DFT results

With PBEsol, we obtain for cubic IrBa2O6 (Fm-3m, no. 225) (remark: without LO-TO splitting) a top zone-centre optical mode of 736 1/cm.

With PBEsol, we obtain for the orthorhombic NiPt6Mn2(001) surface (Fmmm, no. 69) (thickness t = 11.6 Å) (remark: not the ground state) an average nearest-neighbor distance ⟨dNN⟩ of 2.593 angstrom, a separation of the film's two opposite outermost atomic planes of 9.617 angstrom and a minimum atomic pair distance r_min of 2.556 angstrom.

Calculations on Ba5Au2O8 (I4/mmm) with PBEsol+D3(BJ) yield a hole eff. mass (directional harmonic avg.) of 1.635 mₑ.

With HSE06, we obtain for a lead atom occupying an aluminum lattice site (Pb_Al) in tetragonal AlPt3 (P4/mbm, no. 127) (1-in-8 replacement) a DOS within ~0.4 eV of EF of 0.426 states/eV per atom.

Calculations on a neutral missing nitrogen atom (v_N) (1-fold site) in orthorhombic PbN2S2 (P2_12_12_1, no. 19) (40-atom simulation cell) with r²SCAN+rVV10 yield an average outward breathing displacement of the defect's nearest neighbours of -0.634 angstrom and a maximum host-atom displacement of 0.650 angstrom.

Calculations on the orthorhombic IrCs2OCl5(001) surface (Cmcm, no. 63) (thickness t = 17.3 Å) with HISS yield a calculated bandgap energy of 3.39 eV.

Calculations on the (10-10) surface of ScZr2Zn6 (P6/mmm) (19.2 Å film) with vdW-DF2 (remark: doubtful: it includes the strain energy of another functional's geometry) yield a specific surface energy of 1.15 J m⁻².

Calculations on monoclinic Cu7Ag2 (C2/m, no. 12) with r2SCAN yield a DOS within ~0.4 eV of EF of 0.287 states/eV per atom.

Calculations on a scandium atom occupying a niobium lattice site (Sc_Nb) in 2H-NbSe2 (25% Sc-doped) with v2-sregTM yield a DOS within ~0.4 eV of EF of 0.768 states/eV per atom.

Calculations on a neutral Ca-on-La antisite in CaLaY2Ru (P4/mmm) (30-atom cell) with AM05 yield a DOS within ~0.4 eV of EF of 0.965 states/eV per atom.

With HSE06, we obtain for the orthorhombic SnPb4S4Se(010) surface (Imm2, no. 44) (thickness t = 5.9 Å) an electron affinity (EA) of 2.70 eV.

Calculations on orthorhombic WMo3Zr6 (Amm2, no. 38) with PET-MAD-S 1.6 (machine-learned potential) yield a V/N of 19.9 Å^3/atom.

Calculations on an indium atom occupying a gallium lattice site (In_Ga) (site 4 of 4) in monoclinic Ga4SeS3 (C2/m, no. 12) (1-in-24 replacement) with HLE16 yield a calculated widest DOS gap near the Fermi level EF of 2.099 eV and a calculated energy separation between the highest filled and lowest empty states of 2.099 eV.

With HSEsol, we obtain for tetragonal Ti6C2O (P4_2/mnm, no. 136) a DOS within ~0.4 eV of EF of 0.380 states/eV per atom.

Calculations on La8IrRuZn6 (Cmmm) with PBEsol yield an E_form of -0.29 eV atom⁻¹.

Calculations on the monoclinic Zn3Se2Te(010) surface (Cc, no. 9) (thickness t = 12.3 Å) with HSE06 yield an electron affinity (EA) of 3.51 eV.

With PBEsol, we obtain for tetragonal Hg4CdTe5 (I-4, no. 82) a single-crystal elastic constant C33 of 52.49 GPa, a single-crystal elastic constant C44 of 20.41 GPa and a polycrystalline Poisson's ratio ν (Hill average) of 0.350.

Calculations on a neutral missing arsenic atom (v_As) (next to 2 Ga and 2 In) in monoclinic Al2GaIn3As6 (Cm, no. 8) (36-atom supercell, elemental reference states) with LDA (remark: doubtful: it includes the strain energy of another functional's geometry) yield a defect formation energy of 2.86 eV.

Calculations on a neutral missing indium atom (v_In) (site 1 of 2) in tetragonal SnIn4Ag15 (P4/mmm, no. 123) (40-atom supercell, elemental reference states) with r2SCAN yield a defect formation energy of 0.80 eV.

Calculations on NiB (Pnma) with r2SCAN yield an E_form of -0.24 eV atom⁻¹. Measurements on NiB (Cmcm) find a formation enthalpy of -46 kJ/mol, or -0.2384 eV/atom (quoted from thermochemical reference data).

Calculations on rhombohedral SnPbTe2 (R3m, no. 160) with r2SCAN yield an E_form of -0.34 eV atom⁻¹.

Calculations on a neutral fluorine interstitial (F_i) in cubic ZnCaRb2F6 (Fm-3m, no. 225) (40-atom simulation cell) with r²SCAN+rVV10 yield a net μ_spin per cell of 1 μB and a largest atomic spin magnetic moment of 0.501 μB.

Calculations on a hafnium atom occupying a copper lattice site (Hf_Cu) in orthorhombic Cu2La2O5 (Pbam, no. 55) (1-in-8 replacement) with HISS yield a DOS within ~0.4 eV of EF of 0.159 states/eV per atom.

With HSE06, we obtain for a neutral Si-on-Mo antisite in WMoGe2Si2 (P4/mmm) (24-atom cell) a DOS within ~0.4 eV of EF of 0.253 states/eV per atom.

Calculations on a neutral missing scandium atom (v_Sc) (site 3 of 3) in monoclinic Al4Sc3YN8 (Cm, no. 8) (64-atom supercell, elemental reference states) with HSE06 (remark: doubtful: it includes the strain energy of another functional's geometry) yield a defect formation energy of 10.55 eV.

With MACE-MPA-0 (machine-learned potential), we obtain for a gallium atom occupying an aluminum lattice site (Ga_Al) (next to 6 Al and 6 Rh) in hexagonal Al5Rh2 (P6_3/mmc, no. 194) (1-in-20 replacement) a substitutional energy of 0.57 eV.

Calculations on the (11-20) surface of SrCaNI (R-3m) (3.9 Å film) with r2SCAN yield a specific surface energy of 0.38 J m⁻².

With r²SCANh, we obtain for Te substituting for Sn in kesterite Cu2ZnSnSe4 (I-4) (1 in 4) a calculated widest DOS gap near the Fermi level EF of 0.732 eV and a calculated energy separation between the highest filled and lowest empty states of 0.732 eV. In the lab, undoped Cu2ZnSnSe4 (I-4) shows a band gap of 1.0 eV (direct).

Calculations on monoclinic TaZrC2 (C2/m, no. 12) with r2SCAN yield a calculated bandgap energy of 0.00 eV.

With r²SCAN+SOC, we obtain for hexagonal TiCuGe (P6_3mc, no. 186) a DOS within ~0.4 eV of EF of 0.471 states/eV per atom.

Calculations on a copper atom occupying a cobalt lattice site (Cu_Co) in tetragonal Al2CoLaMg (P4/mmm, no. 123) (1-in-8 replacement) with AM05 (remark: doubtful: it includes the strain energy of another functional's geometry) yield a substitutional energy of 1.18 eV.

Calculations on the rhombohedral Sn12CuAu6(0001) surface (R-3, no. 148) (thickness t = 7.6 Å) with HSE06 yield a DOS within ~0.2 eV of EF of 0.355 states/eV per atom.